First-principles data

## Pu (Fddd), +3.6% biaxial strain in the (010) plane
HISS results
remark: doubtful: it relaxed to a cell whose proportions differ from the given one's by over 8%
V/N: 18.0 Å³ per atom
experiment: unstrained Pu (P21/m): volume = 20.04 Å³/atom (diffraction)